First-principles data

| Compound | Symmetry | Theory | Result | observed |
|---|---|---|---|---|
| KLaSe2 | P63/mmc, no. 194 | r²SCAN+rVV10 | calculated Eg (direct) 2.85 eV | - |
| Gd3Ni7B2 | P63/mmc | DFT (r2SCAN) | shear modulus μ 69.9 GPa; elastic modulus (E) 180 GPa; Poisson ratio (ν) 0.29; density 9.44 g/cm3; bulk modulus of elasticity 143 GPa; universal elastic anisotropy (AU) 0.03 | - |
| RbLiTiSe3 | C2/c, no. 15 | hybrid DFT (HSE06) | calculated Eg (direct) 1.58 eV; calculated band-gap energy (incl. SOC) 1.58 eV | - |
| Zr10Al6O | P-31m, no. 162 | DFT (r2SCAN) | elastic stiffness C11 195 GPa; elastic stiffness C12 85.9 GPa; elastic stiffness C13 83.8 GPa; elastic stiffness C33 111 GPa; elastic stiffness C44 61.9 GPa; elastic stiffness C15 8.7 GPa | - |
| C2H4N4 | Cc, no. 9 | r²SCAN+rVV10 | average volume per atom 9.3 Å³ per atom | volume = 10.35 Å³/atom (296 K, diffraction) |
| Nb3V8Ru | R3m | DFT (r2SCAN) | average interband ε₂ between 800 and 2500 nm 54 | - |
| Cs4BaV6O18 | R3c, no. 161 | DFT (r2SCAN) | Eg (r2SCAN, no SOC) 3.45 eV | - |
| Pt2SeS | P-4m2, no. 115 | hybrid DFT (HSE06) | calculated Eg (direct) 1.47 eV; calculated band-gap energy (incl. SOC) 1.38 eV; calculated min. direct gap (incl. SOC) 1.38 eV | - |
| CaYPd2Ga2 | P-3m1, no. 164 | DFT (r2SCAN) | ε′(633 nm) -7.0; imaginary part of the dielectric function at 633 nm 6.8 | - |
| Tl2Ac2NpS6 | C2/m, no. 12 | r²SCAN+rVV10 | E_form -1.72 eV per atom | - |
| Ti3RuO8 | Immm | hybrid DFT (HSE06) | effective hole mass for density of states calculations 3.2 m_0; Nv at 300 K 1.4e+20 cm⁻³ | - |
| Na3Bi2InS6 | C2/m | r²SCAN shifted to the HSE06 gap + spin-orbit coupling | calculated absorption onset relative to the band gap 0.29 eV; lowest photon energy with direct absorption coefficient α_dir ≥ 10 μm⁻¹ 2.46 eV; linear absorption coefficient (direct transitions, 589 nm) 0.00 per μm; theoretical maximum power conversion efficiency of a 0.5 μm thick solar cell from direct absorption 15.2 % | - |